First-principles data

Crystal, Symmetry, System, Functional, Cell volume per atom [A^3/atom], experiment
MgBeHg2S4, "I-42m, tetragonal", -, PET-OMAD-S (machine-learned potential), 21.2, -
laitakarite (Bi4Se3), -, -3% [1-100] uniaxial strain, HSE06+D3(BJ), 28.5, unstrained Bi4Se3 (R-3m): volume 30.08 Å³/atom (diffraction)
antiperovskite Mn4N, "Pm-3m, cubic", -, PET-OMat-S (machine-learned potential), 10.5, volume 11.57 Å³/atom (diffraction)
Ge4SnC3, P3m1, -, r²SCAN, 15.7, -
RbTaF6, "Fm-3m, cubic", -1% [001] uniaxial strain, GGA-PBEsol, 25.9, -
Au4Si, "I-42m, tetragonal", -4.5% [110] uniaxial strain, GGA-PBEsol, 17.4, -
RuCoNi2Si8, P4/mmm, -, PET-OMat-S (machine-learned potential), 13.7, -
Na3TeO3F3, "R3, rhombohedral", -, SevenNet-l3i5 (machine-learned potential), 14.1, -
Ga4As3N, "P-43m, cubic", -, r²SCAN, 19.4, -
Hf3ZrH8, I4/mmm, -, OFR2, 8.6, -
SnF3, C2/m, -, rVV10, 13.4, -
Al5GaSn, "P4/mmm, tetragonal", -, PET-OMAD-S (machine-learned potential), 19.0, -
Bi2AsN, "P4/mmm, tetragonal", -, PET-OMat-S (machine-learned potential), 22.6, -
PtSSe, "C2/m, monoclinic", (100)-plane biaxial strain: -1.2%, PET-OMat-S+D3(BJ) (machine-learned potential), 20.1, -
BeZnTe2, P-4m2, -, r²SCAN, 25.5, -
TiTaNb, I4mm, -, GGA-PBEsol, 17.2, -
HgGa4P4Te, "R3m, rhombohedral", (0001)-plane biaxial strain: -3.6%, r²SCAN, 21.5, -
ScTi3N4, "Cmmm, orthorhombic", -, GGA-PBEsol, 9.7, -
Al4N3As, "Pmm2, orthorhombic", -, r²SCAN, 12.6, -
AgHg2AlTe4, "I-42m, tetragonal", -, r²SCAN+rVV10, 32.4, -
Li3BiSe3S, "Cm, monoclinic", -, LDA, 23.2, -
TaNb2V3Mn6, "Cmmm, orthorhombic", -, SG4, 12.7, -
CuF3, "P6322, hexagonal", -, HSE06, 11.0, -
IrO2, "P42/mnm, tetragonal", -, TM, 10.8, volume 10.68 Å³/atom (diffraction)
Mg2NiCu3, "R-3m, rhombohedral", -, SevenNet-0 (machine-learned potential), 14.1, -
Ba2HfPdO6, "Fm-3m, cubic", -, optB88-vdW, 13.9, -
MgLaAg2Hg2, P-3m1, -, HSE06, 23.5, -
Mg2CdZn3S6, "P3m1, trigonal", -, LDA, 16.8, -
Hg2Zn3SSe4, R3m, +1.2% biaxial strain in the (11-20) plane, Stillinger-Weber (force field), 24.6, -
Ta3Nb3MoW2Mn3, "Imm2, orthorhombic", -, r²SCAN, 15.6, -
LuScTi4Co6, "I4/mmm, tetragonal", under 7.5 GPa, r²SCAN, 13.7, -
CsRb5Au4I2, "C2, monoclinic", -, GGA-PBEsol, 44.3, -